Simulation summary

With PET-OMAD-S (machine-learned potential), we obtain for TiSiC2 (P3m1) (at 3 GPa) an average volume per atom of 11.4 Å³ per atom.

With OFR2, we obtain for the Pt-Sn-Pb compound Pt$_{6}$SnPb$_{5}$ (R32) a N(E) within ~0.4 eV of E$_{F}$ of 0.442 states/eV per atom.

With MACE-MPA-0 (machine-learned potential), we obtain for V6ZnAu (Pm-3) a lowest optical-branch frequency at the BZ center (negative for an imaginary mode) of 72.73 cm⁻¹.

In the lab, unstrained MgGa2Se4 (R-3m) shows a band gap of 2.2 eV (290 K, optical absorption). With LDA, we obtain for magnesium gallium selenide (R$\bar{3}$m) (on the lattice of MgAl2Se4) (remark: doubtful: the gap is so narrow that the bands may be crossed or inverted) a calculated minimum direct band gap of 0.132 eV.

With GFN1-xTB (tight binding), we obtain for InGa2Al3As6 (P3m1) (+4.5% biaxial strain in the (0001) plane) an average volume per atom of 24.5 Å³ per atom.

With r2SCAN, we obtain for BaLa2Pt3Sn3 (R32) an average volume per atom of 26.5 Å³ per atom.

Calculations on Ca2Bi2AlBO8 (Cm) with r2SCAN+D3(BJ) yield a relative permittivity ε$_{r}$ (electronic contribution, averaged over directions) of 4.007 and a direction-averaged n(0) of 2.002.

Calculations on yttrium orthoscandate (Imma) with PBEsol (remark: without LO-TO splitting) yield a highest Γ-point phonon frequency of 695 cm⁻¹.

Calculations on Ag$_{2}$HgGeS$_{2}$TeSe (P1) with MACE-MPA-0 (machine-learned potential) yield an average volume per atom of 26.9 Å³ per atom.

Calculations on L12 TaRh3 (Pm-3m) (-3.6% uniaxial strain along [110]) with r2SCAN yield a N(E) within ~0.2 eV of E$_{F}$ of 0.487 states/eV per atom, an average electron speed at the Fermi level of 5.632 10⁵ m/s, an elastic strain energy of 29.19 meV per atom and a uniaxial stress (+ tensile, − compressive) of -18.83 GPa.

Calculations on MnNiPdSe$_{6}$ (manganese nickel palladium selenide) (P312) with PBEsol+DMFT (remark: not the ground state) yield a calculated band gap of 0.00 eV.

With HSE06, we obtain for Nb$_{2}$CN (Pmma) a calculated band gap of 0.00 eV.

Calculations on RbTaOBr$_{4}$ (C2) with SevenNet-l3i5+D3(BJ) (machine-learned potential) yield a ΔE$_{f}$ of -1.74 eV per atom.

Calculations on B$_{2}$NP (Pmn2$_{1}$) with WC yield a CBM effective mass of 0.65 m_e.

Calculations on Al$_{5}$PBi$_{2}$Sb$_{2}$ (R3m) (+0.8% biaxial strain in the (0001) plane) with LDA yield an elastic strain energy of 1.238 meV per atom and an average in-plane stress (σ$_{xx}$ + σ$_{yy}$)/2 (tensile > 0) of 0.899 GPa.

Calculations on CuBiO4 (I-4) with PET-MAD-S 1.6 (machine-learned potential) yield a lowest optical-branch frequency at the BZ center (negative for an imaginary mode) of 165.9 cm⁻¹.

With HSE06, we obtain for the Sr-Cu-Pt-Ga compound SrCuPtGa$_{2}$ (I$\bar{4}$m2) a ΔE$_{f}$ of -0.59 eV per atom.

In experiments on CdTiO3 (R-3), the highest zone-centre phonon is 694 cm⁻¹ (powder, Raman spectroscopy). With r2SCAN, we obtain for CdTiO3 (Cmc21) (remark: without LO-TO splitting) a highest Γ-point phonon frequency of 705 cm⁻¹.

With LDA, we obtain for the Hf-Mo-Ru compound Hf$_{2}$MoRu (P4/mmm) an average volume per atom of 16.7 Å³ per atom.

Calculations on cesium hexafluoroaurate(V) (R$\bar{3}$m) with r2SCAN yield a total (electronic + ionic) dielectric constant of 4.3.

Calculations on Li2CdI4 (P-42m) (+1.2% biaxial strain in the (001) plane) with LDA yield a lowest optical-branch frequency at the BZ center (negative for an imaginary mode) of 38.27 cm⁻¹, a relative permittivity ε$_{r}$ (electronic contribution, averaged over directions) of 4.137, a direction-averaged n(0) of 2.034 and a Δn (n$_{e}$ − n$_{o}$) of -0.019.

With r2SCAN, we obtain for the Ti-Nb-Al compound TiNbAl (P6$_{3}$/mmc) (+1.2% shear strain between [11-20] and [1-100]) (remark: without LO-TO splitting) a highest Γ-point phonon frequency of 363 cm⁻¹.

With PBEsol, we obtain for ordered In$_{0.5}$Al$_{0.5}$P$_{0.25}$Sb$_{0.75}$ (P3m1) an average volume per atom of 29.4 Å³ per atom.

Calculations on the Ir-Cu-Pt-Al compound Ir$_{2}$CuPtAl$_{4}$ (C222) with LDA yield a ΔE$_{f}$ of -0.81 eV per atom.

With MACE-MPA-0 (machine-learned potential), we obtain for NaCdPO4 (I-4) (-1.5% biaxial strain in the (100) plane) an elastic strain energy of 1.622 meV per atom and an average in-plane stress (σ$_{xx}$ + σ$_{yy}$)/2 (tensile > 0) of -1.090 GPa.

With rVV10, we obtain for ZrSSe (P3m1) a lowest optical-branch frequency at the BZ center (negative for an imaginary mode) of 22.69 cm⁻¹.

With PBEsol, we obtain for Ba$_{4}$MgSe$_{5}$ (barium magnesium selenide) (R$\bar{3}$m) a lowest optical-branch frequency at the BZ center (negative for an imaginary mode) of 39.95 cm⁻¹.

Calculations on the Zr-Ag-Zn compound ZrAgZn$_{4}$ (F$\bar{4}$3m) with HSE06 yield a ΔE$_{f}$ of -0.05 eV per atom.

With r2SCAN, we obtain for W2N (P63/mmc) (+4.5% biaxial strain in the (10-10) plane) an average volume per atom of 12.7 Å³ per atom.

Calculations on In3GaSe4 (R3m) (+1.6% uniaxial strain along [11-20], other dimensions held) with MACE-MPA-0+D3(BJ) (machine-learned potential) yield a lowest optical-branch frequency at the BZ center (negative for an imaginary mode) of 17.32 cm⁻¹.

With TASK, we obtain for ordered Ba$_{0.2}$Sr$_{0.8}$O (C2/m) a calculated band gap of 4.47 eV.

Calculations on ScGe$_{2}$SbSe$_{2}$S$_{3}$ (Cm) with optPBE-vdW (remark: doubtful: the cell and its end members may not have kept one structure) yield a mixing enthalpy with respect to Cm ScGe$_{2}$SbSe$_{5}$ and Cm ScGe$_{2}$SbS$_{5}$ of 5.247 meV per atom.